Computed values

formula  space group  case  functional  computed min. direct gap [eV]  expt.
Ag2Se  Pnma  (010) surface, 4.8 Å film  HISS+SOC  3.262  bulk Ag2Se (P212121): band gap 0.07 eV (approximate)
TiO2 (titanium(IV) oxide)  Pnma  (001) surface plane, thickness t = 4.5 Å  HSEsol  3.637  bulk TiO2 (anatase, I41/amd): smallest direct gap 3.5 eV
PdZnF6  R-3  (11-20) surface, 7.5 Å film  WC  0.236  -
BiGaTeO6  P312  (11-20) surface, 5.2 Å film  HSEsol+SOC  3.685  bulk BiGaTeO6 (P312): band gap 3.49 eV (298 K, UV-vis diffuse reflectance)